Calculated properties

According to r²SCAN, blue gold (In2Au) has a min. optical phonon freq. at Γ (imag. as negative) of 115.9 cm⁻¹, an electron-phonon coupling constant λ of 0.406 and a conduction-electron mean free path at 300 K of 15.44 nm.
At the r²SCAN level, monoclinic ZrAg2KCsS4 (#3) shows a min. optical phonon freq. at Γ (imag. as negative) of 22.39 cm⁻¹, an average electronic part of the relative permittivity of 4.300 and an orientationally averaged refractive index in the long-wavelength limit of 2.074.
According to MACE-MPA-0 (machine-learned potential), orthorhombic CuPtLa2 (#38) (-3.6% biaxial strain in the (100) plane, other dimensions held) has a min. optical phonon freq. at Γ (imag. as negative) of 68.50 cm⁻¹.
According to r²SCAN, paratellurite (tellurium(IV) oxide) has a min. optical phonon freq. at Γ (imag. as negative) of 56.07 cm⁻¹, an average electronic part of the relative permittivity of 5.006, an orientationally averaged refractive index in the long-wavelength limit of 2.237 and a refractive index difference ne − no of 0.142. When TeO2 (P41212) is measured, the electronic permittivity is 5.38 (alpha, tetragonal paratellurite, single crystal, along c, 300 K, FT-IR reflectance), the refractive index is 2.26 (at 633 nm) and the size of the birefringence is 0.16 (paratellurite, single crystal, at 589 nm).
At the HSE level, hexagonal RhAu (#187) (on the lattice of IrRh) shows a min. optical phonon freq. at Γ (imag. as negative) of 123.8 cm⁻¹.
According to r²SCAN, NiAs-type SnIr (#194) has a min. optical phonon freq. at Γ (imag. as negative) of 102.2 cm⁻¹.
At the r²SCAN level, Rb3LaBr6 (R-3) shows a min. optical phonon freq. at Γ (imag. as negative) of 36.31 cm⁻¹, an average electronic part of the relative permittivity of 2.525, an orientationally averaged refractive index in the long-wavelength limit of 1.589 and a refractive index difference ne − no of 0.020.
According to GGA-PBEsol, orthorhombic ordered GaAs0.4Sb0.6 (#44) has a min. optical phonon freq. at Γ (imag. as negative) of 48.92 cm⁻¹, a lattice thermal conductivity (κxx + κyy + κzz)/3 at 300 K of 16.98 W m-1 K-1 and an isotopically pure lattice thermal conductivity κ_pure at 300 K, averaged over x, y and z of 17.21 W m-1 K-1.
At the GGA-PBEsol level, trigonal ZnHg2Be3Se6 (#156) shows a min. optical phonon freq. at Γ (imag. as negative) of 12.80 cm⁻¹.
At the PET-OMat-S (machine-learned potential) level, Cs3LaIn2S6 (Cm) shows a min. optical phonon freq. at Γ (imag. as negative) of 49.30 cm⁻¹.
According to r²SCAN, trigonal HfCu2P2 (#164) (at 4 GPa) has a min. optical phonon freq. at Γ (imag. as negative) of 118.3 cm⁻¹.
At the GGA-PBEsol level, tetragonal Mo5Nb3 (#115) shows a min. optical phonon freq. at Γ (imag. as negative) of 145.1 cm⁻¹, a phonon-induced electrical resistivity parallel to the basal plane at 300 K of 5.111 uOhm cm, a phonon-limited resistivity along the c axis at 300 K of 4.938 uOhm cm, an electron-phonon coupling constant λ of 0.292 and a conduction-electron mean free path at 300 K of 15.10 nm.